Simulation summary

Compound	Symmetry	System	Method	Remark	Maximum zone-center phonon frequency (no LO-TO splitting) [cm⁻¹]	experiment
h-boron nitride	P63/mmc, No. 194	shear strain of +2.25% between the [11-20] and [1-100] directions	rev-vdW-DF2	without LO-TO splitting	1360	unstrained BN (hexagonal, AA' stacking, P63/mmc): highest zone-centre phonon 1366 cm⁻¹ (Raman spectroscopy)